Task: estimate the DFT (r2SCAN) result for Ba6ZnSnO2 in Imm2.
Answer: maximum local magnetic moment 0.25 μB, magnetisation μ0M 0.00 T, magnitude of the spin polarisation P at the Fermi energy 0.00 % and energy gain of the FM state over the most stable alternative spin configuration -6 meV per magnetic atom

Q: What does r2SCAN+rVV10 give for the (110) surface of Gd4IrTe3 in I-43m?
A: The surface formation energy is 1.0 J/m^2.

Task: estimate the DFT (r2SCAN) result for YVO4 in I41/amd.
Answer: D_calc 4.24 g/cm3, formation energy ΔEcp relative to the most competing phases -200 meV per atom and energy of cohesion 6.65 eV per atom
In the lab, it shows a density of 4.25 g/cm³ (zircon, calculated from X-ray cell).

Q: What does r2SCAN+rVV10 give for MgCdGe2P4 in I-4?
A: The formation energy from the elements is -0.3 eV per atom.

Task: estimate the r2SCAN+U result for a neutral oxygen vacancy in Hg4Ti6Ta4O25 in C2 (O-rich conditions).
Answer: formation energy 0.9 eV

Task: estimate the DFT (r2SCAN) result for Lu7Pt16Cu8Be in P4/mmm.
Answer: formation energy ΔEcp relative to the most competing phases 43 meV per atom and N(EF) 0.12 per eV per atom

Task: estimate the r2SCAN+rVV10 result for NaPrTe2 in I4/mcm.
Answer: mean atomic volume 29 Å3/atom
When NaPrTe2 (Fd-3m) is measured, the volume is 33.19 Å³/atom (diffraction).

Task: estimate the DFT (r2SCAN) result for SrBi7V8O32 in P1.
Answer: formation energy from the elements -2.2 eV per atom

Q: What does r2SCAN+rVV10 give for K2VSbS5 in P2_1/m?
A: The calculated Eg is 1.5 eV.

Q: What does r2SCAN+U+rVV10 give for CuMgTe2Se2O10 in P-1?
A: The formation energy from the elements is -1.3 eV per atom.

Task: estimate the DFT (r2SCAN) result for Hf2TiTa5Au2 in Pmma.
Answer: formation energy from the elements -0.2 eV per atom

Task: estimate the DFT (r2SCAN) result for the (010) surface of Cu2NiGe in Pmmn (no spin).
Answer: surface formation energy 1.3 J/m^2

Q: What does r2SCAN+rVV10 give for AgNb2Se4 in R-3m?
A: The calculated Eg is 0.0 eV.

Task: estimate the r2SCAN+rVV10 result for BaLu2Sn2Se in Pmmn.
Answer: formation energy from the elements -1.2 eV per atom

Q: What does G0W0@r2SCAN (with r2SCAN's spin-orbit coupling added) give for tin dioxide (SnO2) in Pbcn?
A: The calculated Eg^dir (G0W0+SOC) is 3.59 eV and the calculated minimum direct gap minus fundamental gap from G0W0 with spin-orbit coupling is 0.00 eV.

Task: estimate the HSE06+D3 result for CaCd3(OH)S3Cl in Pmc2_1.
Answer: total magnetic moment per atom 0.0 μB per atom

Q: What does hybrid DFT (HSE06) give for Zn19Sn(CN2)20 in P1?
A: The calculated Eg is 4.1 eV.

Task: estimate the r2SCANh result for AlZr3Ti5WO20 in P-1.
Answer: total magnetic moment per atom 0.0 μB per atom

Q: What does DFT (r2SCAN) give for Mg3HgO2F4 in C2/m?
A: The K0 is 60 GPa.

Task: estimate the r2SCAN+rVV10 result for NaTaSe2 in P-6m2 (elements: metals).
Answer: minimum anti-site pair energy 6.30 eV

Q: What does HSE06 with spin-orbit coupling give for lead dioxide (PbO2) in P4/nmm?
A: The minimum direct gap minus fundamental gap from HSE06 with spin-orbit coupling is 0.00 eV and the HSE06 band gap reduction due to spin-orbit coupling is 0.01 eV.

Task: estimate the a learned potential, Reuss's bound at 300 K, on a structure that the potential relaxed and DFT didn't result for Sc3O in P-3m1.
Answer: Reuss bulk modulus at 300 K from a machine-learning interatomic potential 76.5 GPa

Task: estimate the hybrid DFT (HSE06) result for Ba3SrCa2Mo2O12 in P-4m2.
Answer: D_calc 5.52 g/cm3 and formation energy ΔEcp relative to the most competing phases 18 meV per atom

Task: estimate the DFT (r2SCAN) result for a neutral oxygen vacancy in Ca3Al2Ge3O12 garnet.
Answer: change in net spin moment caused by a single vacancy 0.00 μB

Q: What does hybrid DFT (HSE06) give for Ba4Nb6O19 in I23?
A: The calculated Eg is 2.8 eV.

Task: estimate the hybrid DFT (HSE06) result for Li2PaI6 in Pnma.
Answer: calculated Eg (direct) 3.23 eV and calculated band-gap energy (incl. SOC) 3.00 eV

Q: What does rev-vdW-DF2 give for vanadium disulfide (VS2) in P-3m1?
A: The D_calc is 3.81 g/cm3, the formation energy ΔEcp relative to the most competing phases is 9 meV per atom and the N(EF) is 0.76 per eV per atom.

Task: estimate the DFT (r2SCAN) result for the (20-3) surface of SrLa4O7 in C2/m.
Answer: surface formation energy 0.8 J/m^2

Task: estimate the r2SCAN+rVV10 result for Hg2Cd2TeSe3 in C2.
Answer: D_calc 6.83 g/cm3, formation energy ΔEcp relative to the most competing phases 35 meV per atom and energy of cohesion 2.26 eV per atom

Task: estimate the r2SCAN+U result for Ba4Mn4MoO3(PO4)(P2O7)3 in P1.
Answer: mean atomic volume 13 Å3/atom

Q: What does DFT (r2SCAN) give for Li2MgNb4O8 in P2/m?
A: The total magnetic moment per atom is 0.0 μB per atom.

Task: estimate the DFT (r2SCAN) result for the (1 0 1) facet of KLaSiO4 in Pnma.
Answer: surface formation energy 0.8 J/m^2